First-principles data

* Cs3AgTeSe in R3c, rhombohedral: DFT-r2SCAN average volume per atom 49.2 Å3/atom
* K2Li4S3 in I4/mmm: r2SCAN+rVV10 average volume per atom 19.1 Å3/atom
* ZnGa2SiSb4 in P-42m, tetragonal: HSE06+D3 average volume per atom 26.9 Å3/atom
* Cu2Zn2Al4Te9 in C2, monoclinic: r2SCAN+rVV10 average volume per atom 28.6 Å3/atom
* BaAuGe3 in I4mm: DFT-r2SCAN average volume per atom 22.8 Å3/atom
* Li2Al in Cmcm, orthorhombic: DFT-PBE average volume per atom 16.4 Å3/atom
* LaIrBe in P4/nmm: DFT-PBE average volume per atom 21.7 Å3/atom
* Lu2ZnHfO6 in P21, monoclinic: r2SCANh average volume per atom 12.3 Å3/atom
* Cs2GeP2 in Ibam, orthorhombic: DFT-r2SCAN average volume per atom 34.7 Å3/atom
* Ra3MoO6 in C2/m, monoclinic: DFT-r2SCAN average volume per atom 18.0 Å3/atom
* As2O3 in Pnn2, orthorhombic: DFT-r2SCAN average volume per atom 14.0 Å3/atom; vs measured: As2O3 (P21/c): volume = 15.30 Å³/atom (diffraction)
* CrOF in P3m1, trigonal: r2SCAN+rVV10 average volume per atom 11.2 Å3/atom
* GdNi2Si2 in I4/mmm, tetragonal: DFT-r2SCAN average volume per atom 15.0 Å3/atom
* WF3 in Im-3, cubic: r2SCAN+U+rVV10 average volume per atom 15.0 Å3/atom
* NaZnAs in P63/mmc: r2SCAN+rVV10 average volume per atom 21.2 Å3/atom
* Ti2SeS3 in P-3m1, trigonal: r2SCAN+rVV10 average volume per atom 20.0 Å3/atom
* SrLaFeO4 in P4/nmm, tetragonal: r2SCAN+U average volume per atom 13.7 Å3/atom
* α-TiO in C2/m, monoclinic: DFT-r2SCAN average volume per atom 10.7 Å3/atom; vs measured: volume = 10.80 Å³/atom (diffraction)
* KPt4Si4 in I4/m, tetragonal: DFT-r2SCAN average volume per atom 18.1 Å3/atom
* SrMnSb2 in Imm2, orthorhombic: r2SCAN+rVV10 average volume per atom 28.0 Å3/atom
* ScSF in P4/nmm, tetragonal, ISPIN = 1: DFT-PBE average volume per atom 13.9 Å3/atom
* Sr2CoFeO6 in P4/mmm, tetragonal: DFT-r2SCAN average volume per atom 11.0 Å3/atom
* TlAgZn2Te4 in I-42m, tetragonal: r2SCAN+rVV10 average volume per atom 31.2 Å3/atom
* V3Re2F15 in C2, monoclinic: r2SCAN+U average volume per atom 15.5 Å3/atom